| compound | space group | experiment | theory | result |
|---|---|---|---|---|
| SrBiO2Cl | I4mm | SrBiO2Cl (Cmcm): band gap 3.5 eV (powder) | HSE06 with spin-orbit coupling | single-axis share of the spin texture at the conduction band minimum in HSE06 50 %; CB-edge spin splitting Δ_c from HSE06 247 meV; HSE06+SOC band gap 2.91 eV; HSE06 spin-splitting energy ΔE at the VBM 8 meV; HSE06 Rashba coefficient α_R at the CBM 1.56 eV Å; HSE06-calculated overall uniaxial share of spin polarisation at the conduction band edge 50 % |
| SnC2SbH7 | R3m | - | HSE06 with spin-orbit coupling | single-axis share of the spin texture at the conduction band minimum in HSE06 50 %; CB-edge spin splitting Δ_c from HSE06 13 meV; HSE06+SOC band gap 1.74 eV; HSE06 spin-splitting energy ΔE at the VBM 0.000 meV; HSE06 Rashba coefficient α_R at the CBM 0.75 eV Å; HSE06 Rashba coefficient α_R at the VBM 0.00 eV Å |